* calcite-type FeBO₃: DFT-r2SCAN bulk modulus K 193 GPa [observed: bulk modulus 200.1 GPa (rhombohedral calcite-type, low-pressure high-spin, single crystal, 298 K, single-crystal XRD)]
* Sn4S5 [I4/m]: r2SCAN+rVV10 bulk modulus K 54 GPa
* CrHf₁₅O₃₂ [P1]: DFT-r2SCAN bulk modulus K 181 GPa
* ZnIn2SiN4 [I-42m]: DFT-r2SCAN bulk modulus K 169 GPa